[the RPA on the volume (on PBEsol's orbitals)] elpasolite Cs2NaYBr6: equilibrium volume V_0 within the random phase approximation (RPA) = 35.56 Å³/atom; vs experiment: volume 36.12 Å³/atom (diffraction)
[HSE06 hybrid DFT] CsLi2TaS4 (Ama2): calculated band gap E_g = 3.73 eV
[r²SCAN+rVV10] CsAuClF2 (I4/mmm): net magnetization = 0.00 μ_B/atom
[r²SCAN+U] TlFe2F7 (P2_1): maximum on-site magnetic moment = 4.08 μ_B, saturation magnetization = 0.00 T
[r2SCAN meta-GGA] Fe8CH (Immm): net magnetization = 2.04 μ_B/atom
[r2SCAN meta-GGA] Au2In (Pnma): net magnetization = 0.00 μ_B/atom
[r2SCAN meta-GGA] CrMn3Co2Ge2 (P-4m2): maximum on-site magnetic moment = 3.34 μ_B, saturation magnetization = 0.59 T, magnitude of the spin polarization at the Fermi level = 56 %, energy change from FM to the most stable non-FM ordering = -186 meV per magnetic atom
[DFT (PBE)] NdPd2O4 (I4_1/a): mass density = 7.76 g/cm^3, formation energy ΔE_cp relative to the most competing phases = -34 meV per atom, density of states at the Fermi energy = 0.69 per eV per atom
[r²SCAN+rVV10] CsCu3Te2 (P-3m1): calculated band gap E_g = 1.24 eV
[r2SCAN meta-GGA] Mn4Bi2N (I4_1/amd): net magnetization = 0.00 μ_B/atom
[r2SCAN meta-GGA] HfFe5 (P6/mmm): formation energy per atom = -0.02 eV atom⁻¹
[r²SCAN+U+rVV10] V2F5 (C2): mass density = 3.94 g/cm^3, formation energy ΔE_cp relative to the most competing phases = 21 meV per atom, density of states at the Fermi energy = 0.23 per eV per atom